Simulation summary

At the OFR2 level, Ta3N5 in Cmcm shows a formation energy of -1.2 eV atom⁻¹. As measured, Ta3N5 (Cmcm) has a formation enthalpy of -849.8 kJ/mol (powder, high-temperature oxide melt drop solution calorimetry).

According to PBE0, cotunnite-type calcium hydride in Pnma has a formation energy of -0.6 eV atom⁻¹. Experimentally, it has a formation enthalpy of -181.5 kJ/mol (single crystal, 298 K).